Calculated properties

* WMoSeTe₃ (P3m1, no. 156): rev-vdW-DF2 average volume per atom 24.1 Å³/atom
* delta′-niobium(III) nitride: GGA-PBE a-axis length 2.984 Å, c 5.567 Å, ρ_calc 8.273 g/cm^3, average nearest-neighbour interatomic distance 2.215 Å [measured: a = 2.968, c = 5.535 Å (δ', anti-NiAs type, nominal formula, NbNx); NbN (δ, cubic, B1 (rock-salt), Fm-3m): density 8.47 g/cm³ (calculated from X-ray lattice constants)]
* CuAlCr₄S₈ (copper aluminum chromium sulfide) (F4̄3m, no. 216), +2% uniaxial strain along [111]: GGA-PBE a-axis length 9.994 Å, ρ_calc 3.695 g/cm^3, average nearest-neighbour interatomic distance 2.327 Å, shortest center-to-vertex distance in the Al coordination polyhedron 2.297 Å, longest Al–neighbour distance in the first coordination sphere 2.317 Å, mean transverse strain ε_trans -0.535 % [measured: unstrained CuAlCr4S8 (cubic breathing pyrochlore (A-site ordered spinel), F-43m): a = 9.903 Å (25 K, powder XRD)]
* ZnSiCl₆ (P3̄, no. 147): r²SCAN (remark: doubtful) hole effective mass mh* harmonically averaged over directions 3.654 m0